Simulation summary

Mg1 Sb2 Te4 (space group R3̄m, no. 166) was studied in r2SCAN+rVV10, where its vibrational contribution to the free energy at 50 K equals 18 meV atom⁻¹, its vibrational contribution to the free energy at 100 K equals 10 meV atom⁻¹, its vibrational contribution to the free energy at 200 K equals -20 meV atom⁻¹, its vibrational contribution to the free energy at 298 K equals -61 meV atom⁻¹, its vibrational contribution to the free energy at 600 K equals -233 meV atom⁻¹ and its vibrational contribution to the free energy at 1000 K equals -521 meV atom⁻¹. Within r²SCAN, Ca1 Nb2 O6 (space group C2/m, no. 12) is found to have a strongest IR peak position of 515 cm-1, an I_IR of the strongest band of 2905 km/mol, a sum of IR intensities of 10493 km/mol and an ω_LO,max of 898 cm-1. Within r²SCAN, Ga2O3 (space group Pbcn) is found to have a static relative permittivity of 15.8. In the lab, Ga2O3 (C2/m) shows a static permittivity of 10 (approximate). Co2 Ga1 Sb1 V2 (space group I4̄2d, no. 122) (for T = 600 K) was studied in r²SCAN, where its lattice thermal conductivity κ_L equals 7.5 W/m·K, its k_L (no isotope scattering) equals 7.5 W/m·K, its phonon thermal conductivity for a grain size of 100 nm equals 5.1 W/m·K, its phononic thermal diffusivity equals 2.8 mm²/s, its volumetric heat capacity at constant volume equals 2.72 MJ/(m³ K) and its anharmonic phonon line width in % of frequency (heat-capacity-weighted average) equals 1.3. F6 Li1 Mn1 V1 (space group P4₂nm, no. 102) was studied in r2SCAN+U, where its mean atomic volume equals 11.7 Å^3/atom. When it is measured, the volume is 11.72 Å³/atom (293 K, diffraction). Within r2SCAN+U, ZnCrVO4 (space group Imma) is found to have a ΔE_f of -2.29 eV per atom. Mg1 O3 Si1 (space group Pbcn, no. 60) (for T = 600 K) was studied in r²SCAN, where its median MFP of heat-carrying phonons equals 3.6 nm, its median group velocity of heat-carrying phonons equals 3.8 km/s and its median phonon lifetime (heat-carrying modes) equals 0.98 ps. Within r²SCAN, Ag1 Cl2 F4 Ir1 (space group C2/m, no. 12) is found to have a mean onsite force constant of the silver atoms of 57 N/m, a mean onsite force constant of the iridium atoms of 701 N/m, a mean onsite force constant of the chlorine atoms of 111 N/m and a mean onsite force constant of the fluorine atoms of 143 N/m. Within HSE06 + SOC, Ag2 Cd1 S1 Sn1 Te3 (space group Cm, no. 8) is found to have an undoped thermopower S at 300 K with relaxation time inversely proportional to the DOS of -907 uV/K, an undoped thermopower S at 600 K with relaxation time inversely proportional to the DOS of -481 uV/K and an undoped thermopower S at 900 K with relaxation time inversely proportional to the DOS of -320 uV/K. AuAl5Te8 (space group P-42m) was studied in r2SCAN and r2SCAN+rVV10, where its ω_LO,max equals 365 cm-1. Within HSE06 + SOC, Ag1 Al1 Hg2 S4 (space group I4̄2m, no. 121) is found to have a Seebeck coefficient S of the undoped material at 900 K of -669 uV/K. TiAs2O7 (space group P21/c) (at 300 K) was studied in r²SCAN, where its lattice thermal conductivity κ_L equals 2.8 W/m·K, its k_L (no isotope scattering) equals 2.8 W/m·K, its phonon thermal conductivity for a grain size of 100 nm equals 2.3 W/m·K, its phononic thermal diffusivity equals 1.3 mm²/s, its volumetric heat capacity at constant volume equals 2.14 MJ/(m³ K) and its anharmonic phonon line width in % of frequency (heat-capacity-weighted average) equals 2.5. Ba4 Ir2 O9 (space group P3̄m1, no. 164) was studied in r²SCAN, where its ΔE_f equals -2.08 eV per atom. Within r2SCAN + SOC, positive charge carriers (holes) in As3 Bi1 S6 (space group P2₁/m, no. 11) (remark: The undoped crystal's own electrons and holes change the coefficient by 10 μV/K or more up to 10¹⁹ per cm³ at 900 K, and the second set's often at heavier doping and lower temperature too. Those values hang on the gap, and on giving electrons and holes the same relaxation time. r2SCAN usually makes a gap too narrow. HSE06 gives these bands a gap of 1.26 eV) is found to have a Seebeck coefficient at 900 K and a carrier concentration of 1e+18 cm⁻³ of 88 uV/K, a Seebeck coefficient at 900 K and a carrier concentration of 1e+19 cm⁻³ of 479 uV/K, a Seebeck coefficient at 900 K and a carrier concentration of 1e+20 cm⁻³ of 306 uV/K and a Seebeck coefficient at 900 K and a carrier concentration of 1e+21 cm⁻³ of 128 uV/K. MgCrN2 (space group P63/mmc) (at 300 K) was studied in r²SCAN, where its 50% thermal conductivity accumulation frequency equals 188 cm-1 and its 90% thermal conductivity accumulation frequency equals 345 cm-1. La1 N3 V1 (space group P1, no. 1) was studied in r²SCAN (remark: without LO-TO splitting), where its top zone-centre optical mode equals 952 cm-1.